{"compound": "Cd5S4Se", "space_group": "I-4", "system": "neutral vacant Cd site (next to 4 S), simulation box of 30 atoms", "method": "hybrid DFT (HSE06)", "calculated largest eigenvalue gap in the neighborhood of the Fermi level [eV]": 1.770, "calculated energy gap between occupied and unoccupied states [eV]": 0.000, "maximum spin magnetic moment on a single atom [Bohr magnetons]": 0.221}
{"compound": "TiMnFeAl", "space_group": "F-43m", "method": "r²SCAN+rVV10", "remark": "doubtful", "density of states within about 0.4 eV of the Fermi energy [states/eV per atom]": 0.560, "spin polarization around the Fermi energy [%]": -7.62, "maximum spin magnetic moment on a single atom [Bohr magnetons]": 3.313}
{"compound": "MgSeO3", "space_group": "Pnma", "system": "(100)-oriented surface, 5.9 Å thick", "method": "DFT (PBEsol)", "surface energy [J/m^2]": 0.61}
{"compound": "SnSi5C3Ge3", "space_group": "Pmm2", "system": "As at the C position (site 1 of 3), substitution level 1/12", "method": "DFT (r2SCAN)", "density of states within about 0.4 eV of the Fermi energy [states/eV per atom]": 0.090}
{"compound": "Ni5Al", "space_group": "P-62m", "method": "MACE-MPA-0 (machine-learned potential)", "second-order elastic constant C44 [GPa]": 57.34, "Hill-averaged Poisson ratio": 0.327, "isotropic aggregate V_P [km s⁻¹]": 5.820, "transverse acoustic velocity v_T in polycrystalline form [km s⁻¹]": 2.949, "elastic-constant Debye temperature T_D [K]": 439.8}
{"compound": "Mn2Co2SiGe", "space_group": "P-6m2", "system": "(11-20) surface, 4.0 Å film", "method": "vdW-DF2", "density of states within about 0.2 eV of the Fermi energy [states/eV per atom]": 1.119, "spin polarization around the Fermi energy [%]": 3.36, "maximum spin magnetic moment on a single atom [Bohr magnetons]": 2.348}
{"compound": "SnZnSeTe", "space_group": "P63mc", "method": "rVV10", "conduction-band effective mass [m₀]": 0.10}
{"compound": "MgCd2Te3", "space_group": "P21", "system": "neutral vacant Te site (site 3 of 3), simulation box of 24 atoms", "method": "DFT (LDA)", "calculated largest eigenvalue gap in the neighborhood of the Fermi level [eV]": 1.192, "calculated energy gap between occupied and unoccupied states [eV]": 1.192}
{"compound": "Sc3ZnAl3Ge2", "space_group": "P-62m", "system": "(10-10) surface, 17.6 Å film", "method": "hybrid DFT (HSE06)", "remark": "doubtful: it includes the strain energy of another functional's geometry", "surface energy [J/m^2]": 1.20}
{"compound": "Sr2Mn2SnO8", "space_group": "C2/m", "system": "(110) surface, 5.2 Å film", "method": "HISS", "VBM depth below vacuum [eV]": 6.58}
{"compound": "LaPdGaAl2", "space_group": "Imm2", "system": "(010)-oriented surface, 8.7 Å thick", "method": "optB88-vdW", "density of states within about 0.2 eV of the Fermi energy [states/eV per atom]": 0.669}
{"compound": "Ti5Ru4Zn", "space_group": "P4/mmm", "system": "(101)-oriented surface, 9.0 Å thick", "method": "DFT (PBEsol)", "density of states within about 0.2 eV of the Fermi energy [states/eV per atom]": 0.674}
{"compound": "RbK5P2", "space_group": "P3m1", "method": "DFT (r2SCAN)", "volume per atom [Å^3/atom]": 35.8}
{"compound": "SrPt2InSb", "space_group": "P21/m", "system": "(100)-oriented surface, 9.4 Å thick", "method": "hybrid DFT (HSE06)", "density of states within about 0.2 eV of the Fermi energy [states/eV per atom]": 0.375}
{"compound": "Nb2Ge", "space_group": "I4/mcm", "system": "Hf substituting for Nb, 1 in 16", "method": "DFT (r2SCAN)", "substitution energy E_sub [eV]": -0.47}
{"compound": "Sc3In7", "space_group": "P-1", "system": "Hf at the Sc position (next to 10 In and 2 Sc), substitution level 1/9", "method": "hybrid DFT (HSE06)", "substitution energy E_sub [eV]": 0.67}
{"compound": "Pt2Sn", "space_group": "I4/mmm", "system": "(100)-oriented surface, 7.8 Å thick", "method": "DFT (PBEsol)", "density of states within about 0.2 eV of the Fermi energy [states/eV per atom]": 0.572}
{"compound": "MnRuNiGa", "space_group": "F-43m", "system": "(110) surface, 4.1 Å film", "method": "DFT (r2SCAN)", "average nearest-neighbor distance [Å]": 2.485, "slab thickness between the outermost nuclei [Å]": 2.375, "minimum nearest-neighbour distance [Å]": 2.470}
{"compound": "Mn6Co5Ni", "space_group": "Immm", "method": "PBEsol+DMFT", "max. long-lived d moment (PM state) [Bohr magnetons]": 3.320, "maximum instantaneous local moment of a d shell [Bohr magnetons]": 3.529}
{"compound": "BaGa2O4", "space_group": "Cc", "system": "Sn substituting for Ga (site 1 of 2), 1 in 8", "method": "DFT (PBEsol)", "M_tot per cell [Bohr magnetons]": 1, "maximum spin magnetic moment on a single atom [Bohr magnetons]": 0.156}
{"compound": "Cs2Hg3I8", "space_group": "P1", "system": "Se at the I position (site 4 of 5), substitution level 1/16", "method": "hybrid DFT (HSE06)", "calculated largest eigenvalue gap in the neighborhood of the Fermi level [eV]": 1.384, "calculated energy gap between occupied and unoccupied states [eV]": 0.989, "M_tot per cell [Bohr magnetons]": 1, "maximum spin magnetic moment on a single atom [Bohr magnetons]": 0.420}
{"compound": "MnBe3Se4", "space_group": "P-43m", "method": "DFT (PBEsol)", "remark": "not the ground state", "net spin moment [μB per atom]": 0.62}
{"compound": "HfCuGe2", "space_group": "P4/nmm", "system": "(100)-oriented surface, 3.8 Å thick", "method": "HISS+SOC", "calculated energy gap [eV]": 0.00, "experiment": "bulk HfCuGe2 (P4/nmm): band gap = 0 eV (a metal, no gap)"}
{"compound": "TiW4", "space_group": "I4/m", "system": "(100)-oriented surface, 10.6 Å thick", "method": "mBEEF", "density of states within about 0.2 eV of the Fermi energy [states/eV per atom]": 0.746}